Computed values

| Compound | Symmetry | System | experimental value | Functional | Remark | Result |
|---|---|---|---|---|---|---|
| In2Ga3P3As2 | R3m | +1.5% biaxial strain in the (11-20) plane, other dimensions held | - | DFT-PBEsol | - | E_strained − E_unstrained 5.323 meV per atom; mean in-plane normal stress in the tension-positive convention 2.366 GPa |
| HfS3 | P21/m | +1.8% shear strain between [100] and [010] | - | MACE-MPA-0+D3(BJ) (machine-learned potential) | - | E_strained − E_unstrained 0.692 meV per atom; shear component of the stress tensor 0.624 GPa |
| Li2BiSbS4 | P2/m | - | - | DFT-PBEsol | doubtful | mean electronic dielectric constant ε∞ 10.75; n∞ (orientational average) 3.279 |
| AuCu2Zn | I4/mmm | - | - | DFT-PBEsol | - | minimum optical phonon frequency ω_min at the Γ point (imaginary modes negative) 103.5 1/cm; phonon resistivity ρph perpendicular to c at room temperature 3.905 micro-ohm cm; phonon-limited resistivity along the c axis at room temperature 4.125 micro-ohm cm; λe-ph 0.251; 300 K electron mean free path 19.91 nm |
| CuAuO2 | R-3m | - | - | DFT-PBEsol | without LO-TO splitting | highest optical phonon frequency at Γ 636 1/cm |
| RhPd2Sn | P4/mmm | on the lattice of RhNi2Sn | - | HSEsol | - | density of electronic states g(E) within roughly 0.2 eV on either side of the Fermi level 0.553 states/eV per atom; average band velocity magnitude at EF 4.431 10⁵ m/s |
| Ba2SiO4 | P21/m | - | Ba2SiO4 (Pnma): formation enthalpy = -549.03 kcal/mol (298 K) | DFT (r2SCAN) | - | formation energy per atom -3.19 eV/atom |
| LiTaSe2 | P-6m2 | - | - | TASK | - | directional harmonic mean hole mass ⟨1/mh*⟩⁻¹ 0.759 m0 |
| TiPd2Zn3 | P4mm | - | - | DFT-PBEsol | - | magnetization M 0.09 μ_B/atom |
| Sr2Au3Ge | R-3m | - | - | MACE-MPA-0 (machine-learned potential) | - | incompressibility 50 GPa |
| In3Se2S2 | C2/m | -1.5% biaxial strain in the (001) plane | - | PET-OMat-S (machine-learned potential) | - | minimum optical phonon frequency ω_min at the Γ point (imaginary modes negative) 49.99 1/cm |
| Sc2BiO2 | I4/mmm | on the lattice of Y2BiO2 | - | DFT (r2SCAN) | - | density of electronic states g(E) within roughly 0.2 eV on either side of the Fermi level 0.142 states/eV per atom |
| ScBS3 | R-3c | - | - | PET-MAD-S 1.6 (machine-learned potential) | without LO-TO splitting | highest optical phonon frequency at Γ 816 1/cm |
| YNb2B6 | P6/mmm | - | - | PBEsol+SOC | - | density of electronic states g(E) within roughly 0.2 eV on either side of the Fermi level 0.239 states/eV per atom |
| TaTi3C4 | Pm-3m | - | - | WC | - | calculated band gap Eg 0.00 eV |
| Hf4AsGaN2 | P-6m2 | - | - | DFT (r2SCAN) | - | atomic volume 15.3 Å^3/atom |
| MoPt2Au2 | P-3m1 | - | - | EAM (force field) | without LO-TO splitting | highest optical phonon frequency at Γ 189 1/cm |
| SrPdAuAg | I-4m2 | - | - | PET-MAD-S 1.6 (machine-learned potential) | - | atomic volume 20.6 Å^3/atom |
| SrAg2P2 | I4/mmm | - | - | hybrid DFT (HSE06) | - | calculated band gap Eg 0.00 eV |
| AlBP2 | P-4m2 | - | - | DFT (r2SCAN) | - | CBM effective mass 0.44 m0 |
| AuPd2 | I4/mmm | - | - | revTPSS | - | density of electronic states g(E) within roughly 0.2 eV on either side of the Fermi level 1.355 states/eV per atom; average band velocity magnitude at EF 2.944 10⁵ m/s |
| InAlGa2As4 | Amm2 | - | - | DFT (r2SCAN) | - | E_mix (ref. InAl3As4 and InGa3As4, both Amm2) 2.908 meV per atom |
| WSTe | F-43m | on the lattice of SnSTe | - | HSE12 | - | calculated band gap Eg 0.00 eV |
| chalcopyrite ZnSnSb2 | - | - | band gap = 0.4 eV | PBE0 | - | calculated band gap Eg 1.01 eV |